We ran r²SCAN on 1T-HfTe2 (P-3m1) and found that its V/N is 33 Å3/atom.
We ran r²SCAN on Nb6InTe (Pm-3) and found that its ΔHf is -0.2 eV/atom.
When Li15SnSb2 (P-3m1) is calculated with phonons alone in r2SCAN, at 300 K, the electron MFP at 300 K from r²SCAN is 13.0 nm.
When rhombohedral Ca2 P1 Rh3 (R-3m, #166) is calculated with r²SCAN, the V/N is 17 Å3/atom.
When Ba4PtS3 (Pm-3m) is calculated with r²SCAN, the magnetic moment is 0.0 μB/atom.
When orthorhombic Cu1 Ge1 La1 Se1 Te2 (Cmcm, #63) is calculated with r2SCAN+rVV10, the V/N is 25 Å3/atom.
When tetragonal Bi2 H1 K1 Ti2 (P4/mmm, #123) is calculated with GGA-PBEsol, the phonon-limited resistivity along the most conductive direction at 300 K is 16.41 uOhm cm, the ratio of the largest to the smallest principal resistivity is 10.08, the phonon contribution to the electrical resistivity at 77 K (Ziman formula) is 4.05 uOhm cm, the temperature coefficient of resistivity (TCR) due to electron-phonon scattering at 300 K is 0.36 % per K, the τ_Drude(300 K) is 14.7 fs and the Drude plasma frequency ωp from PBEsol is 3.76 eV.
We ran r2SCAN+rVV10 on orthorhombic Cd1 Cs1 Sc1 Te3 (Cmcm, #63) and found that its magnetic moment is 0.0 μB/atom.
We ran r²SCAN on trigonal Bi2 O6 Sr1 (P-31m, #162) and found that its electron density-of-states effective mass is 0.43 m_0, its smallest principal value of the conduction-band effective mass tensor is 0.40 m_0, its largest principal value of the conduction-band effective mass tensor is 0.55 m_0, its energy separation to the next conduction band at the CBM is 2.27 eV, its valence-band DOS effective mass is 8.59 m_0 and its effective hole mass mh* along the direction of smallest mass is 2.81 m_0.
When K3Ag3P2 (R-3m) is calculated with r2SCAN+rVV10, the density ρ is 4.06 g/cm^3, the E_hull (compound itself excluded from the hull) is -29 meV per atom and the cohesion energy is 2.81 eV/atom.
We ran an independent-particle absorption spectrum (r2SCAN, shifted to G0W0's gap) on triclinic F5 In1 Sn2 (P-1, #2) (gap: G0W0, wavelength: 589, thickness: 500) and found that its computed offset of the absorption edge above Eg is 0.28 eV, its real part of the complex refractive index at 589 nm is 1.82 and its birefringence (λ = 589 nm) is 0.101.
We ran PBEsol, Reuss's bound at 300 K on tetragonal Au1 Be2 Ta2 (P4/mbm, #127) and found that its Reuss lower bound on the bulk modulus at T = 300 K from GGA-PBEsol is 196.7 GPa.
When orthorhombic B4 Hf1 Ti2 Zn1 (Pmmm, #47) is calculated with r²SCAN, the density ρ is 7.43 g/cm^3, the E_hull (compound itself excluded from the hull) is 41 meV per atom, the cohesion energy is 6.10 eV/atom and the electronic DOS g(EF) is 0.23 per eV per atom.
We ran r²SCAN on cubic Cu1 In1 (P213, #198) and found that its ΔHf is 0.1 eV/atom.
When TbRh2P2 (P4/nmm) is calculated with r²SCAN (remark: 4f moments left out), the magnetic moment is 0.0 μB/atom.
In experiments on OsP2 (loellingite, Pnnm), the density is 9.531 g/cm³ (298 K). We ran r²SCAN on monoclinic osmium diphosphide (P21/m, #11) (without spin polarization) and found that its density ρ is 8.65 g/cm^3 and its cohesion energy is 5.33 eV/atom.
We ran r2SCAN+D4 on monoclinic bismuth oxyiodate (P21/c, #14) and found that its modulus of rigidity (G) is 34.9 GPa and its modulus of elasticity in tension is 88.5 GPa.
When monoclinic C2 N4 Zr1 (C2/m, #12) is calculated with r2SCAN+rVV10, the V/N is 13 Å3/atom.
When tetragonal Ge2 Sm1 Tc2 (I4/mmm, #139) is calculated with r²SCAN (remark: 4f moments left out), the magnetic moment is 0.5 μB/atom.
We ran GGA-PBEsol on tetragonal Sn1 Te1 Zr1 (P4/nmm, #129) and found that its electron-phonon resistivity at 300 K is 31 uOhm cm.
In experiments on Na2MoO4 (Fd-3m), the volume is 13.50 Å³/atom (298 K, diffraction). We ran r²SCAN on Na2MoO4 (Fddd) and found that its V/N is 15 Å3/atom.
When orthorhombic Cs2 Li1 Nb1 O4 (Cmc21, #36) is calculated with r2SCAN+rVV10, the V/N is 20 Å3/atom.
When CaIrO3-type alumina (Cmcm, #63) is calculated with r²SCAN, the electron band mass is 0.39 m_0.
When PdRhO2 (R-3m) is calculated with r²SCAN, the density ρ is 8.33 g/cm^3, the E_hull (compound itself excluded from the hull) is -19 meV per atom, the cohesion energy is 4.54 eV/atom and the electronic DOS g(EF) is 0.15 per eV per atom.